First-principles data

[PBEsol] Al4CuAu (I422, no. 97), +2% uniaxial strain along [001]: a = 6.124 Å, c-axis lattice parameter = 5.168 Å, D_calc = 6.314 g/cm³, mean nearest-neighbour distance = 2.631 Å, shortest Al–neighbor distance in the first coordination shell = 2.654 Å, maximum first-shell Al–neighbour separation r_max = 2.670 Å
[PBE+D3(BJ)] WSe3 (P4/mbm, no. 127), +1.5% biaxial strain in the (001) plane: a = 11.98 Å, c-axis lattice parameter = 3.829 Å, D_calc = 5.085 g/cm³, mean nearest-neighbour distance = 2.310 Å, shortest Se–neighbor distance in the first coordination shell = 2.268 Å, maximum first-shell Se–neighbour separation r_max = 2.437 Å
[PBE] Sn2BiNbO6 (P4/mmm): a = 4.259 Å, c-axis lattice parameter = 8.485 Å, D_calc = 6.855 g/cm³, mean nearest-neighbour distance = 2.241 Å
[PBE] TaVO5 (I4mm): a = 5.137 Å, c-axis lattice parameter = 9.216 Å, D_calc = 4.259 g/cm³, mean nearest-neighbour distance = 1.814 Å
[r2SCAN] Cu3Co3Mg2C2 (P-4m2, no. 115), at 2.5 GPa: a = 3.812 Å, c-axis lattice parameter = 7.570 Å, D_calc = 6.644 g/cm³, mean nearest-neighbour distance = 2.045 Å, shortest Mg–neighbor distance in the first coordination shell = 2.610 Å, maximum first-shell Mg–neighbour separation r_max = 2.764 Å
[r2SCAN] AlGa3O6 (R3, no. 146): a = 4.929 Å, c-axis lattice parameter = 13.32 Å, D_calc = 5.902 g/cm³, mean nearest-neighbour distance = 1.901 Å, shortest Ga–neighbor distance in the first coordination shell = 1.917 Å, maximum first-shell Ga–neighbour separation r_max = 2.089 Å
[PBE] stishovite (SiO2) (P42/mnm, no. 136), at 9 GPa: a = 4.183 Å, c-axis lattice parameter = 2.676 Å, D_calc = 4.262 g/cm³, mean nearest-neighbour distance = 1.764 Å, smallest separation between any silicon atom and another atom = 1.764 Å; vs lab value: SiO2 (P42/mnm) at ambient pressure: a = 4.18, c = 2.667 Å (diffraction); SiO2 (stishovite, P42/mnm) at ambient pressure: density 4.3 g/cm³ (approximate)
[PBEsol] NbMoAs2 (Pmm2), +3% biaxial strain in the (010) plane: a = 3.449 Å, lattice parameter b = 3.309 Å, c-axis lattice parameter = 5.977 Å, D_calc = 8.246 g/cm³, mean nearest-neighbour distance = 2.580 Å, shortest Mo–neighbor distance in the first coordination shell = 2.571 Å
[PBEsol] BaPd2CSe (P4mm): a = 3.865 Å, c-axis lattice parameter = 6.320 Å, D_calc = 7.759 g/cm³, mean nearest-neighbour distance = 2.463 Å
[LDA] TiZrGe2 (Amm2, no. 38), -2% biaxial strain in the (001) plane: a = 7.285 Å, lattice parameter b = 3.703 Å, c-axis lattice parameter = 4.846 Å, D_calc = 7.224 g/cm³, mean nearest-neighbour distance = 2.571 Å, shortest Zr–neighbor distance in the first coordination shell = 2.680 Å
[PBE] CdSnO3 (Cm): a = 13.55 Å, lattice parameter b = 3.339 Å, c-axis lattice parameter = 6.849 Å, D_calc = 6.226 g/cm³, mean nearest-neighbour distance = 2.056 Å, β (conventional cell) = 106.1 deg; vs lab value: CdSnO3 (perovskite type, Pnma): density 7.615 g/cm³ (X-ray cell volume)
[PBEsol] CsAs4F13 (I-4, no. 82) (remark: doubtful): a = 9.571 Å; vs lab value: a = 9.568, c = 6.726 Å (200 K, diffraction)
[PBEsol] Sr2BN2Br (R-3m, no. 166), -3% biaxial strain in the (0001) plane: a = 3.963 Å, c-axis lattice parameter = 27.11 Å, D_calc = 3.971 g/cm³, mean nearest-neighbour distance = 2.030 Å, shortest Br–neighbor distance in the first coordination shell = 3.235 Å, maximum first-shell Br–neighbour separation r_max = 3.235 Å; vs lab value: unstrained Sr2BN2Br (trigonal): density 3.77 g/cm³ (X-ray density); unstrained Sr2BN2Br (R-3m): a = 4.117 Å (powder X-ray diffraction)
[PBEsol] ε-Bi2O3, +0.5% biaxial strain in the (100) plane: a = 4.908 Å, lattice parameter b = 12.70 Å, c-axis lattice parameter = 5.623 Å, D_calc = 8.829 g/cm³, mean nearest-neighbour distance = 2.130 Å, shortest Bi–neighbor distance in the first coordination shell = 2.111 Å; vs lab value: Bi2O3 (Pccn): a = 4.955, b = 12.73, c = 5.585 Å (293 K, diffraction, on the paper's own axes); unstrained Bi2O3 (α (bismite), P21/c): density 9.371 g/cm³ (298 K, X-ray density)
[r2SCAN] CuInSe2 (P-4m2): a = 4.126 Å, c-axis lattice parameter = 5.777 Å, D_calc = 5.678 g/cm³, mean nearest-neighbour distance = 2.474 Å, shortest Se–neighbor distance in the first coordination shell = 2.425 Å, maximum first-shell Se–neighbour separation r_max = 2.619 Å; vs lab value: CuInSe2 (tetragonal, I-42d): density 5.78 g/cm³
[r2SCAN] Zn2CdSe3 (P3m1, no. 156), +1.5% uniaxial strain along [11-20]: a = 4.092 Å, c-axis lattice parameter = 20.32 Å, D_calc = 5.352 g/cm³, mean nearest-neighbour distance = 2.485 Å, shortest Cd–neighbor distance in the first coordination shell = 2.605 Å, maximum first-shell Cd–neighbour separation r_max = 2.644 Å
[PBEsol] PdCeMg (P-62m, no. 189): a = 7.487 Å, c-axis lattice parameter = 4.037 Å, D_calc = 6.885 g/cm³, mean nearest-neighbour distance = 2.855 Å; vs lab value: a = 7.673, c = 4.104 Å (diffraction)
[PBEsol] Cd3ZnS4 (Cm, no. 8), +3% uniaxial strain along [001]: a = 14.93 Å, lattice parameter b = 3.966 Å, c-axis lattice parameter = 7.200 Å, D_calc = 4.715 g/cm³, mean nearest-neighbour distance = 2.428 Å, shortest S–neighbor distance in the first coordination shell = 2.347 Å
[PBEsol] Ru2SrBaO6 (Amm2, no. 38), -0.5% biaxial strain in the (010) plane: a = 7.416 Å, lattice parameter b = 3.250 Å, c-axis lattice parameter = 10.25 Å, D_calc = 7.035 g/cm³, mean nearest-neighbour distance = 2.100 Å, shortest Ru–neighbor distance in the first coordination shell = 1.922 Å
[PBEsol] CuAgCo (Imm2, no. 44): a = 2.635 Å, lattice parameter b = 3.575 Å, c-axis lattice parameter = 8.232 Å, D_calc = 9.866 g/cm³, mean nearest-neighbour distance = 2.559 Å
[PBE] MoWO6 (Pmm2, no. 25), +1% biaxial strain in the (010) plane: a = 3.829 Å, lattice parameter b = 7.508 Å, c-axis lattice parameter = 4.081 Å, D_calc = 5.319 g/cm³, mean nearest-neighbour distance = 1.827 Å, shortest Mo–neighbor distance in the first coordination shell = 1.715 Å
[PBE] Al6Fe6Hf (Immm, no. 71): a = 4.937 Å, lattice parameter b = 8.387 Å, c-axis lattice parameter = 8.517 Å
[PBEsol] NiAs-type ScTe, started as NiAs type: a = 4.024 Å, c-axis lattice parameter = 6.966 Å, D_calc = 5.867 g/cm³, mean nearest-neighbour distance = 2.903 Å, smallest separation between any scandium atom and another atom = 2.903 Å; vs lab value: a = 4.12, c = 6.748 Å (NiAs type, 298 K), density 5.65 g/cm³ (hexagonal, 298 K)
[PBEsol] TiHfSi2 (Pmn21, no. 31), +1% uniaxial strain along [100]: a = 3.724 Å, lattice parameter b = 6.612 Å, c-axis lattice parameter = 5.092 Å, D_calc = 7.484 g/cm³, mean nearest-neighbour distance = 2.521 Å, shortest Hf–neighbor distance in the first coordination shell = 2.655 Å